| compound | space group | system | method | remark | result | observed |
|---|---|---|---|---|---|---|
| monoclinic Ir<sub>5</sub>NiGe<sub>4</sub> | Pm | - | BEEF-vdW | doubtful: it includes the strain energy of another functional's geometry | ΔH<sub>f</sub> -0.01 eV atom⁻¹ | - |
| tetragonal SeO<sub>2</sub> | P4<sub>2</sub>/mnm | - | r2SCAN+D3(BJ) | - | volume per atom 11.7 Å^3/atom | SeO2 (P42/mbc): volume 14.65 Å³/atom (173 K, diffraction) |
| Cs2CdSbH | P21/m | - | DFT (LDA) | doubtful: it includes the strain energy of another functional's geometry | ΔH<sub>f</sub> -0.37 eV atom⁻¹ | - |
| cubic Sc<sub>2</sub>RuAu | Fm-3m | - | optB86b-vdW | - | bulk modulus K 136 GPa | - |
| rhombohedral ordered Hf<sub>0.75</sub>Ti<sub>0.25</sub>O<sub>2</sub> | R-3m | - | DFT-r2SCAN | - | volume per atom 10.3 Å^3/atom | - |
| cubic Co<sub>7</sub>Al | Fm-3m | - | DFT-r2SCAN | - | volume per atom 11.1 Å^3/atom | - |
| monoclinic RhCuF<sub>6</sub> | C2/m | C2/m atomic arrangement with 100% mixed pairs | rVV10 | - | magnetic moment per atom 0.25 Bohr magnetons per atom | - |
| NaNCO | R3m | - | mBJ | - | electron effective mass m* 0.71 m0 | - |
| rhombohedral ZnAs<sub>2</sub>Te | R3m | (0001)-plane biaxial strain: +1% | LC-ωPBE | - | computed lowest direct band-gap energy E<sub>dir</sub> 4.759 eV | - |
| TaGeW2Si2 | Amm2 | on the lattice of HfGeW2Si2 | DFT-HSE06 | - | DOS within ~0.2 eV of E<sub>F</sub> 0.454 states/eV per atom | - |
| V12Cu3Ni | I4/mmm | - | DFT-HSE06 | - | ΔH<sub>f</sub> 0.04 eV atom⁻¹ | - |
| gray Se | - | +4.5% shear deformation between [11-20] and [0001] | HSE06+D3 | - | electron effective mass m* 0.35 m0 | - |
| trigonal KIrSe<sub>2</sub> | P-3m1 | same cell size and shape as KIrS<sub>2</sub> | GAM | - | C33 137.0 GPa; C44 48.15 GPa; Hill-averaged Poisson ratio 0.323; polycrystalline longitudinal sound velocity 4.534 km/s; polycrystalline transverse sound velocity 2.319 km/s; Debye temperature (elastic) 281.8 K | - |
| trigonal Mg<sub>4</sub>Hg<sub>2</sub>S<sub>5</sub>Se | P3m1 | - | DFT-r2SCAN | - | volume per atom 24.3 Å^3/atom | - |
| tetragonal Co<sub>2</sub>Fe<sub>2</sub>PtNi<sub>3</sub> | I4mm | - | DFT-r2SCAN | - | DOS within ~0.2 eV of E<sub>F</sub> 0.699 states/eV per atom; near-E<sub>F</sub> spin polarization -59.73 %; largest local spin magnetic moment μ<sub>spin</sub> 3.030 μB | - |
| vacancy-ordered double perovskite K<sub>2</sub>OsBr<sub>6</sub> | - | under uniaxial strain of +2% in the [111] direction | DFT-r2SCAN | - | volume per atom 31.1 Å^3/atom | unstrained K2OsBr6 (Fm-3m): volume 30.35 Å³/atom (diffraction) |
| orthorhombic Cs<sub>2</sub>Li<sub>2</sub>NiPdSe<sub>4</sub> | Pmm2 | - | BLYP | doubtful: it includes the strain energy of another functional's geometry | ΔH<sub>f</sub> -0.81 eV atom⁻¹ | - |
| tetragonal NaLiTlPO<sub>4</sub> | I-4 | - | DFT-PBEsol | - | electron effective mass m* 0.68 m0 | - |
| triclinic C<sub>6</sub>H<sub>8</sub>O<sub>4</sub> | P1 | at a pressure of 4 GPa | r2SCAN+D3(BJ) | doubtful: the cell's symmetry or starting geometry may have kept it from a lower structure | cell length a 4.172 Å; b 4.192 Å; c-axis length 7.713 Å; ρ 1.811 g/cm3; volume change -15.16 % | C6H8O4 (P1): a = 4.558, b = 4.747, c = 8.15 Å (293 K, X-ray diffraction, on the paper's own axes) |
| trigonal Ni<sub>2</sub>Cu<sub>4</sub>Al<sub>9</sub> | P-3m1 | at a pressure of 5 GPa | DFT-PBEsol | - | volume per atom 13.7 Å^3/atom | - |
| trigonal CsNiRhCl<sub>6</sub> | P-31m | +1.5% shear deformation between [11-20] and [1-100] | DFT-r2SCAN | - | magnetic moment per atom 0.20 Bohr magnetons per atom | - |
| tetragonal Mg<sub>3</sub>NbAu<sub>4</sub> | P4/mmm | - | MACE-MPA-0 (machine-learned potential) | - | bulk modulus K 92 GPa | - |
| orthorhombic VAsSiO | Pmma | same cell size and shape as CrAsSiO | PBEsol+SOC | - | magnetic moment per atom 0.32 Bohr magnetons per atom | - |
| orthorhombic IrSiP | Pmn2<sub>1</sub> | (010)-plane biaxial strain: +1.5% | mBEEF | - | volume per atom 15.1 Å^3/atom | - |